First-principles data

PBEsol gives the neutral V_Zn defect (site 2 of 3) in Mg3Zn3S5Se (P3m1, no. 156) (48-atom cell) (remark: doubtful: the moment doesn't fit the electron count, so bands are partly filled on this k-mesh) a computed widest gap near the Fermi level of 1.865 eV and a computed gap between filled and empty levels of 0.000 eV.
LDA gives B20 cobalt monogermanide an energy of formation of -0.34 eV per atom.
PET-OMAD-S (machine-learned potential) predicts that HfZrTi2O8 (I-4, no. 82) (remark: doubtful: the cell and its end members may not have kept one structure) has an energy of mixing from HfZr3O8 and HfTi3O8 in the I-42m structure of -49.48 meV/atom.
MACE-MPA-0 (machine-learned potential) gives zinc-blende ZnTe a volume of 29.9 Å³ per atom. In experiments on it, the volume is 28.22 Å³/atom (diffraction).
PBE0@PBE predicts that a sheet of α-germanium selenide (Pnma, no. 62) (1 layer) has a computed band gap of 2.22 eV. Experimentally, GeSe (Pnma) has a band gap of 1.26 eV (nanostructure, 4 layers, diffuse reflectance).
PBEsol gives MoSn2(0001) surface (P6222, no. 180) (7.4 Å film) a surface energy of 1.30 J/m².
PBE predicts that ScInN2(11-20) surface (P3m1, no. 156) (5.3 Å film) (remark: doubtful: it includes the strain energy of another functional's geometry) has a surface energy of 1.45 J/m².
PET-MAD-S 1.6 (machine-learned potential) gives W2Mo5 (R-3m) a bulk modulus of 195 GPa.